DFT results

formula; symmetry; system; theory; result; lab value
GeSi5N8; I-4, no. 82; -1% (110) biaxial strain; r²SCAN; m_e* 0.65 m_0; -
M'-type yttrium orthotantalate; -; uniaxially strained by +0.8% along [100]; MACE-MPA-0+D3(BJ) (machine-learned potential); V/N 12.5 A^3/atom; unstrained YTaO4 (P2/c): volume 12.25 Å³/atom (diffraction)